Task: estimate the r2SCAN meta-GGA result for CrSi2 (Fddd).
Answer: mean phonon frequency 328 cm-1, Debye temperature of the mean phonon frequency 629 K, widest phonon gap 0 cm-1, zero point energy 61.0 meV/atom and isochoric specific heat at 298 K 0.559 J/(g K)
When CrSi2 (P6222) is measured, the Debye temperature is 793 K (single crystal, from elastic constants, from the single-crystal elastic constants of Nakamura).

Q: What does r2SCAN meta-GGA give for CaP2S6 (C2/c)?
A: The mean phonon frequency (Ca) is 147 cm-1, the mean phonon frequency (P) is 393 cm-1 and the mean phonon frequency (S) is 236 cm-1.

Task: estimate the r2SCAN+rVV10 result for SiSe2 (I-42d).
Answer: mean phonon frequency (Si) 364 cm-1 and mean phonon frequency (Se) 146 cm-1

Q: What does r2SCAN meta-GGA give for Li4O5W (P-1)?
A: The mean phonon frequency (Li) is 356 cm-1, the mean phonon frequency (W) is 187 cm-1 and the mean phonon frequency (O) is 458 cm-1.

Q: What does r2SCAN meta-GGA give for SrNbO3 (Pnma)?
A: The mean phonon frequency is 312 cm-1, the Debye temperature of the mean phonon frequency is 599 K, the widest phonon gap is 78 cm-1, the zero point energy is 58.1 meV/atom and the isochoric specific heat at 298 K is 0.440 J/(g K).

Q: What does r2SCAN meta-GGA give for RhSnS (P21/c)?
A: The mean phonon frequency (Rh) is 183 cm-1, the mean phonon frequency (Sn) is 138 cm-1 and the mean phonon frequency (S) is 292 cm-1.

Q: What does r2SCAN+rVV10 give for NiSe3Si (C2/m)?
A: The mean phonon frequency (Ni) is 202 cm-1, the mean phonon frequency (Si) is 363 cm-1 and the mean phonon frequency (Se) is 159 cm-1.

Q: What does r2SCAN+rVV10 give for CH3LiO3 (Pna21)?
A: The mean phonon frequency (Li) is 442 cm-1, the mean phonon frequency (H) is 1669 cm-1, the mean phonon frequency (C) is 908 cm-1 and the mean phonon frequency (O) is 438 cm-1.